DFT results

hafnon (HfSiO4) was studied in WC, where its cell volume per atom equals 10.7 Å³/atom. In the lab, it shows a volume of 10.73 Å³/atom (diffraction).
Within HSE06, MoVTi2N2 [Imm2] (-2% uniaxial strain along [001]) is found to have a cell volume per atom of 11.6 Å³/atom.
Within HSE06, InTi2 [Cmcm] is found to have a cell volume per atom of 18.3 Å³/atom.
Within GGA-PBEsol, Ca2RuN2 [I4/mmm] is found to have a cell volume per atom of 15.4 Å³/atom.
HfSi5C6 [R3] was studied in GFN1-xTB (tight binding), where its cell volume per atom equals 12.0 Å³/atom.
Within GGA-PBEsol, AlCuBaSi2 [I-4m2] (+1.6% uniaxial strain along [001]) is found to have a cell volume per atom of 19.3 Å³/atom.
Co3TaTi4 [P4/mmm] was studied in r2SCAN+rVV10, where its cell volume per atom equals 13.9 Å³/atom.
Within GGA-PBEsol, CaIn2SnO6 [R3] (at 6 GPa) is found to have a cell volume per atom of 12.5 Å³/atom.
Within GGA-PBEsol, AlCdSiN3 [P21] is found to have a cell volume per atom of 11.3 Å³/atom.
Within N12, ordered Al0.5In0.5N [P-4m2] is found to have a cell volume per atom of 12.5 Å³/atom.
Ca3Ag2Ga [P4/mmm] was studied in LDA, where its cell volume per atom equals 22.9 Å³/atom.
CuPt2Ag [Pmmm] was studied in r²SCAN, where its cell volume per atom equals 14.9 Å³/atom.